CdZn4Te5 (R-3m) by LDA (remark: doubtful: it includes the strain energy of another functional's geometry) -> energy of formation -0.10 eV/atom
YRh6Ge4 (yttrium rhodium germanide) (P-6m2) by r²SCAN -> density of states within about 0.4 eV of the Fermi level 0.406 states/eV per atom
Ni11Si5 (nickel silicide) (Pm-3m) by r2SCAN+rVV10 -> energy of formation -0.39 eV/atom
PtTe5 (Cmmm) by PBEsol -> density of states within about 0.2 eV of the Fermi level 0.333 states/eV per atom
Mg2CuGaSe4 (magnesium copper gallium selenide) (I-4), P = 6 GPa by PBEsol -> volume 21.8 Å³/atom
Cs2HfBr5I (I4mm) by r2SCAN+rVV10 -> energy of formation -2.06 eV/atom
Y2ZrC3 (yttrium zirconium carbide) (P-3m1) by MACE-MPA-0 (machine-learned potential) -> bulk modulus 137 GPa
Ca2YTe3 (calcium yttrium telluride) (P-3m1) by LDA (remark: without LO-TO splitting) -> top optical phonon 222 cm-1
Pt5Cu3 intermetallic (P4/mmm) by EAM (force field) (remark: without LO-TO splitting) -> top optical phonon 229 cm-1
SrCu3 intermetallic (R-3m) by PBEsol -> density of states within about 0.2 eV of the Fermi level 0.396 states/eV per atom, mean Fermi velocity 6.273 10⁵ m/s
Ca2PdAu3Cd2 intermetallic (P3m1) by optB88-vdW -> density of states within about 0.2 eV of the Fermi level 0.370 states/eV per atom
In5GaAlP7 (indium gallium aluminum phosphide) (R3m), -1.2% (0001) biaxial strain by PET-OMat-S (machine-learned potential) -> volume 24.3 Å³/atom
ordered In0.8Ga0.2As0.2Sb0.8 (Imm2), +1.6% (001) biaxial strain by SOGGA -> theoretical band gap 0.00 eV
BaAl2TiO6 (P4/mmm), on the lattice of BaAl2HfO6 by TASK -> theoretical band gap 0.73 eV
B19 AuTi martensite, P = 2.5 GPa by PBEsol (remark: doubtful) -> net moment 0.25 μB/atom
LaSH (P-6m2), at 3 GPa by r²SCAN -> hole mass (harmonic mean over directions) 0.452 m_e
C18H10Cl2 (P-1) by rVV10 (remark: doubtful: the cell isn't fully relaxed) -> mean electron mass 4.22 m_e
ordered Ba0.5Sr0.5F (R-3m) by PET-MAD-S 1.6 (machine-learned potential) -> volume 28.4 Å³/atom
H6VO3F3 (R3m), P = 6 GPa by r2SCANh (remark: doubtful) -> theoretical band gap 2.72 eV
Mg5Hg2S4Se3 (R3m), +1.5% (11-20) biaxial strain by r²SCAN -> theoretical smallest direct gap 0.553 eV
ordered Mg0.5Zn0.25Cd0.25O (P1), ordered P1 structure by B1WC -> median energy of the optical transitions 10.35 eV
ordered Mg0.4Zn0.6S0.6Te0.4 (R3m) by rev-vdW-DF2 -> theoretical smallest direct gap 0.438 eV
B20 NiSi (P213) by r²SCAN -> volume 11.1 Å³/atom; vs experiment: NiSi (Pnma): volume 12.15 Å³/atom (diffraction)
VWS3Se (P3m1), at 6 GPa by LDA -> net moment 0.02 μB/atom
LiCd2InSe4 (I-42m), -1.5% biaxial strain in the (001) plane by r²SCAN -> hole mass (harmonic mean over directions) 0.371 m_e, energy relative to the unstrained cell 1.606 meV/atom, mean in-plane stress, positive in tension -0.606 GPa
CsRb2ReO4 (cesium rubidium rhenium oxide) (I-42m) by SCAN (remark: doubtful) -> hole mass (harmonic mean over directions) 3.813 m_e
Sc3Mn2Pd intermetallic (P4/mmm), at the lattice parameters of Ti3Mn2Pd by PBEsol -> mean distance to the nearest neighbour 2.580 Å, mean distance from the Sc site to its first shell of neighbours 2.745 Å
IrSi (iridium monosilicide) (Pm-3m) by r²SCAN (remark: doubtful: the cell is unstable against strain in DFT) -> elastic constant C11 77.40 GPa, elastic constant C12 365.6 GPa, elastic constant C44 90.44 GPa
Na2MnSnSe4 (sodium manganese tin selenide) (I-4) by TASK -> largest spin moment on one atom 4.465 μB
Mn3Ga intermetallic (P6_3/mmc), P = 6 GPa by PBEsol+SOC (remark: not the ground state) -> net moment 0.73 μB/atom; vs experiment: Mn3Ga (D022, I4/mmm) at ambient pressure: saturation moment per atom 0.26 μB
YScCSe (P63mc) by HSE06 -> lowest optical phonon at the zone centre (negative if imaginary) 82.14 cm⁻¹
C16H2Br2F10N4 (P-1), at 2 GPa by vdW-DF2 -> hole mass (harmonic mean over directions) 2.591 m_e